dolomite-type CaB2SnO6 | r²SCAN | volume per atom 11.1 Å³ per atom [measured: volume = 10.96 Å³/atom (diffraction)]